## hexagonal Fe3C (10-11) surface [P6322, no. 182]
DFT (r2SCAN) results
vacuum work function: 3.92 eV

## Ti2VPt5 [P4/mmm]
DFT (r2SCAN) results
modulus of rigidity (G): 104 GPa
tensile modulus: 269 GPa

## chalcopyrite MgSnP2
the relaxation of a second structure type (r2SCAN) results
DFT energy gap shift ΔEg (initial phase → α-NaFeO2-type polymorph): -1.76 eV
V(α-NaFeO2 type)/V(original phase) − 1: -20.7 %

## monoclinic Ca4Se3Cl2 [C2/m, no. 12]
r2SCAN+rVV10 results
ΔHf: -2.44 eV per atom

## tetragonal SrWO4
r2SCAN+U results
ΔHf: -2.83 eV per atom
measured: formation enthalpy = -2.832 eV/atom (298 K, Barin's thermochemical tables)

## GeSe [R-3m]
DFT (r2SCAN) results
magnetic moment per atom: 0.00 μB per atom

## Pt3Si [Pnma], (011) surface
DFT (r2SCAN) results
E_surf: 1.51 J m-2

## tetragonal Sr3Rh2O7 [I4/mmm, no. 139]
DFT (r2SCAN) results
remark: the magnetic order is undecided
highest magnetic moment on any atom: 0.58 μ_B
magnetization: 0.16 T
abs(P(EF)): 91 %
energy change from FM to the most stable non-FM ordering: 0.0 meV per magnetic atom

## cubic Fe2TcAl (311) surface [Fm-3m, no. 225]
DFT (r2SCAN) results
vacuum work function: 4.25 eV

## orthorhombic Ag3PS4 [Pmn21, no. 31]
hybrid DFT (HSE06) results
tensile modulus: 40.4 GPa
modulus of rigidity (G): 15 GPa
K0: 48 GPa

## orthorhombic TiVO4 [C2221, no. 20]
hybrid DFT (HSE06) results
highest magnetic moment on any atom: 0.76 μ_B
magnetization: 0.17 T
energy change from FM to the most stable non-FM ordering: 7 meV per magnetic atom

## orthorhombic Cd3MnTe4 [Pmm2, no. 25]
hybrid DFT (HSE06) results
Heyd–Scuseria–Ernzerhof (HSE06) bulk modulus B: 39.4 GPa
shear modulus (HSE06): 14 GPa
modulus of elasticity (HSE06): 38 GPa

## hexagonal Pt2TlBi [P-6m2, no. 187]
rev-vdW-DF2 results
theoretical density: 14.86 g cm⁻³
decomposition energy (negative if stable): 0 meV atom⁻¹
electronic density of states at the Fermi level N(EF): 0.40 per eV per atom

## monoclinic Sr2CaMoO6 [P21/c, no. 14]
DFT (r2SCAN) results
ΔHf: -2.94 eV per atom

## tetragonal AcAgBi2 (101) surface [P4/nmm, no. 129]
r2SCAN+rVV10 results
vacuum work function: 4.09 eV

## monoclinic Ca3SiBr2 [C2/m, no. 12]
hybrid DFT (HSE06) results
calculated E_gap: 1.04 eV

## rhombohedral Li3Cr4O8 [R-3m, no. 166]
r2SCAN+U results
cell volume per atom: 9.3 Å³/atom

## orthorhombic TlO(OH) [Pmn21, no. 31]
DFT (r2SCAN) results
calculated E_gap: 0.42 eV

## trigonal ThTi2O6 [P-31m, no. 162]
DFT (r2SCAN) results
theoretical density: 6.23 g cm⁻³
decomposition energy (negative if stable): 13 meV atom⁻¹
cohesive energy: 7.20 eV per atom
measured: ThTi2O6 (C2/m): density = 6.13 g/cm³ (synthetic, calcined hydroxides, X-ray diffraction)

## Sr4FePtO8 [Cmmm]
hybrid DFT (HSE06) results
magnetic moment per atom: 0.00 μB per atom

## tetragonal CaAg4Al2 [I4/mmm, no. 139]
DFT (r2SCAN) results
cell volume per atom: 18.5 Å³/atom

## hexagonal LaCo4B [P6/mmm, no. 191]
DFT (r2SCAN) results
magnetic moment per atom: 0.71 μB per atom
measured: saturation moment per atom = 0.533 μB (CeCo4B type)

## double perovskite Sr2NiWO6 [I4/m, no. 87], start: r²SCAN
spin-polarised G₀W₀@r2SCAN results
energy of the lowest unoccupied d state above the CBM (G0W0 from r2SCAN): 0.00 eV

## ZrSi2O6 [C2/c], compare: mixture
DFT (LDA) results
volume V calculated within the local density approximation (LDA): 12.53 Å³/atom
E_form calculated within the LDA: -3.314 eV per atom

## Mn2AlN [P63/mmc]
DFT (r2SCAN) results
modulus of rigidity (G): 89 GPa
tensile modulus: 213 GPa

## orthorhombic LiMo2O4 [Imm2, no. 44]
hybrid DFT (HSE06) results
calculated lowest direct bandgap: 1.56 eV
theoretical density: 6.01 g cm⁻³
decomposition energy (negative if stable): 38 meV atom⁻¹

## ThFeAl [C2/m]
DFT (r2SCAN) results
remark: the magnetic order is undecided
highest magnetic moment on any atom: 1.38 μ_B
magnetization: 0.00 T
abs(P(EF)): 0.00 %
energy change from FM to the most stable non-FM ordering: -2 meV per magnetic atom

## Nb2PdSe6 [C2/m]
DFT (r2SCAN) results
cell volume per atom: 23.4 Å³/atom

## CrOF3 [P41]
r2SCAN+U results
cell volume per atom: 11.8 Å³/atom

## orthorhombic Rb3CoI5 [Pnma, no. 62]
r2SCAN+U+rVV10 results
ΔHf: -1.26 eV per atom

## chalcopyrite MgSiN2 [I-42d]
DFT (r2SCAN) results
modulus of rigidity (G): 107 GPa
tensile modulus: 269 GPa
measured: MgSiN2 (Pna21): shear modulus = 113 GPa (powder), Young's modulus = 281 GPa (ceramic)

## MnRhBe2 [Fm-3m]
DFT (r2SCAN) results
cell volume per atom: 10.6 Å³/atom